{"compound": "LaPtSi3", "space_group": "I4mm", "method": "DFT-r2SCAN", "calculated band gap [eV]": 0.0}
{"compound": "δ-yttrium(II) hydride", "space_group": "Fm-3m", "system": "non-spin-polarized", "method": "DFT-r2SCAN", "formation energy [eV per atom]": -0.8, "expt.": "YH2 (Fm-3m): formation enthalpy = -54 kcal/mol (298.15 K)"}
{"compound": "dimagnesium silicate (Mg2SiO4)", "space_group": "Fddd", "method": "DFT-r2SCAN", "volume [Å³ per atom]": 10, "expt.": "Mg2SiO4 (Pnma): volume = 10.37 Å³/atom (diffraction)"}
{"compound": "La2Pt2H (lanthanum platinum hydride)", "space_group": "Amm2", "method": "r²SCAN+rVV10", "density [g/cm³]": 10.97, "energy above competing phases [meV/atom]": 53, "cohesive energy [eV/atom]": 5.63, "states at Fermi level [per eV per atom]": 0.39}
{"compound": "Si: the Si(001) surface with 1 As, 1 P and 4 H added, structure 9f593d", "method": "PBEsol", "energy from the start [eV]": -3.51}
{"compound": "ScCu2P2", "space_group": "P-3m1", "method": "DFT-r2SCAN", "formation energy [eV per atom]": -0.8}
{"compound": "HfO2: the (−111) surface of monoclinic HfO2 with 1 C, 2 F and 3 H added, structure 9307b4", "method": "DFT-r2SCAN", "energy from the start [eV]": -1.79}
{"compound": "Cu2WTe4 (copper tungsten telluride)", "space_group": "I-42m", "method": "r²SCAN+rVV10", "net magnetic moment [μB per atom]": 0.0}
{"compound": "WPt2", "space_group": "Immm", "method": "DFT-r2SCAN", "formation energy [eV per atom]": -0.3}
{"compound": "Sr2IrI2 (strontium iridium iodide)", "space_group": "P-3m1", "method": "rev-vdW-DF2", "density [g/cm³]": 5.54, "states at Fermi level [per eV per atom]": 0.539}
{"compound": "copper aluminum telluride (CuAlTe2)", "space_group": "P-4m2", "system": "(001) face", "method": "HSE06, with the vacuum from r²SCAN+rVV10", "ionisation energy by HSE06 [eV]": 4.98, "electron affinity by HSE06 at the most stable face [eV]": 3.19}
{"compound": "Rh2BeH2 (rhodium beryllium hydride)", "space_group": "I4/mmm", "method": "DFT-PBE", "net magnetic moment [μB per atom]": 0.0}